Formula	Symmetry	System	Functional	Result	experiment
orthorhombic caesium lead bromide	-	uniaxially strained by -1% along [100]	r²SCAN	direction-averaged hole mass mh (harmonic mean) 1.553 m_e; strain energy per atom 0.191 meV atom⁻¹; uniaxial stress σ (positive in tension) -0.136 GPa	unstrained CsPbBr3 (Pnma): hole mass 0.26 m_e (angle-resolved photoelectron spectroscopy)
TaNiSi	F4̄3m	-	revPBE	formation energy per atom -0.32 eV/atom	-
CoNiSn₂	Pmma	-	PBEsol	formation energy per atom -0.18 eV/atom	-
TiMoN2	Pmm2	-	BLYP	electronic density of states near the Fermi level (within about 0.2 eV) 0.095 states/eV per atom	-